DFT-PBEsol gives GdAu2Li in Fm-3m a volume of 19.8 Å³ per atom. PET-OMAD-S (machine-learned potential) gives CdNb2O6 in C2/m ((001) plane strained biaxially by -1.2%) a volume of 13.1 Å³ per atom. MACE-MPA-0 (machine-learned potential) predicts that Zr2MnCu in Immm ((001) plane strained biaxially by +1.5%) has a volume of 17.3 Å³ per atom. PET-OMat-S (machine-learned potential) gives Pb2CaB2Se6 in C2/m a volume of 28.3 Å³ per atom. SevenNet-0 (machine-learned potential) gives In4Ga3P3As4 in R3m (pressurized to 4.5 GPa) a volume of 24.0 Å³ per atom. DFT-PBEsol predicts that Bi2Ge3O9 in P6_3/m ((0001) plane strained biaxially by +1%) has a volume of 15.0 Å³ per atom. In experiments on unstrained Bi2Ge3O9 (P63/m), the volume is 14.86 Å³/atom (diffraction). PBEsol+D3 gives InGa3P2As2 in P3m1 a volume of 22.6 Å³ per atom. SevenNet-0 (machine-learned potential) gives Hg4GeSTe4 in I4mm a volume of 29.5 Å³ per atom. r2SCAN+rVV10 predicts that TiZrSnS6 in R-3 (R-3 ordering, 100% unlike pairs) has a volume of 21.9 Å³ per atom. N12 gives CaMn2Sb2 in P-3m1 (remark: not the ground state) a volume of 21.7 Å³ per atom. r2SCAN+rVV10 gives Pb2ZnO2Cl2 in C2/m (+3% biaxial strain in the (001) plane) a volume of 20.3 Å³ per atom. r2SCAN+D3(BJ) predicts that NdOI in P4/nmm (remark: doubtful: the cell isn't fully relaxed) has a volume of 25.1 Å³ per atom. DFT-HSE06 predicts that ZrSnS4 in P-4m2 (-1% [001] uniaxial strain) has a volume of 23.6 Å³ per atom. GAM predicts that Cs2Li2ZrSe4 in C222 has a volume of 34.6 Å³ per atom. MACE-MPA-0 (machine-learned potential) gives LaRhSi2 in Cmcm (+1% [010] uniaxial strain) a volume of 19.6 Å³ per atom. DFT-HSE06 predicts that HgSnBi2 in Fm-3m (pressurized to 4.5 GPa) has a volume of 26.3 Å³ per atom. DFT-r2SCAN gives MgBeHg2Te4 in P3m1 a volume of 31.9 Å³ per atom. rev-vdW-DF2 predicts that Bi3Se4 in R-3m (pressurized to 1 GPa) has a volume of 28.4 Å³ per atom. In experiments on Bi3Se4 (R-3m) at ambient pressure, the volume is 29.67 Å³/atom (diffraction). DFT-PBEsol gives Na2AlBO4 in I-4 a volume of 10.4 Å³ per atom. DFT-r2SCAN predicts that Ca4RhGa3 in Pmm2 has a volume of 25.3 Å³ per atom. vdW-DF-cx gives CuInSn2O6 in R3 (-1% uniaxial strain along [11-20]) a volume of 12.6 Å³ per atom. PET-MAD-S 1.6+D3(BJ) (machine-learned potential) predicts that ScB4N5 in I-4 has a volume of 7.1 Å³ per atom. PET-OMat-S (machine-learned potential) predicts that Nb2As2P in Cm has a volume of 18.4 Å³ per atom. PET-OMat-S+D3(BJ) (machine-learned potential) predicts that Cs4IrS4 in C2/m (remark: not the ground state) has a volume of 34.9 Å³ per atom. r2SCAN+D3(BJ)-ATM gives C10H8BCl2N2 in P-1 (at 2 GPa) a volume of 9.8 Å³ per atom. As measured, C10H8BCl2N2 (P-1) at ambient pressure has a volume of 11.18 Å³/atom (100 K, diffraction). DFT-PBEsol gives PtMnO2 in R-3m (remark: doubtful) a volume of 10.3 Å³ per atom. DFT-PBEsol predicts that MgZn2HgSe4 in Aem2 has a volume of 24.8 Å³ per atom. WC gives KBiSTe in R3m a volume of 31.1 Å³ per atom. DFT-PBEsol gives CaMn3SiGe3O12 in R-3 (remark: not the ground state) a volume of 9.6 Å³ per atom. SevenNet-0 (machine-learned potential) predicts that LaAg3Sb2 in P-3m1 has a volume of 23.9 Å³ per atom. DFT-r2SCAN gives RbPbCl3 in R-3 ((11-20) plane strained biaxially by -0.8%) a volume of 36.2 Å³ per atom. DFT-PBEsol predicts that HfCoGe in Pnma (+0.5% [010] uniaxial strain) has a volume of 14.8 Å³ per atom.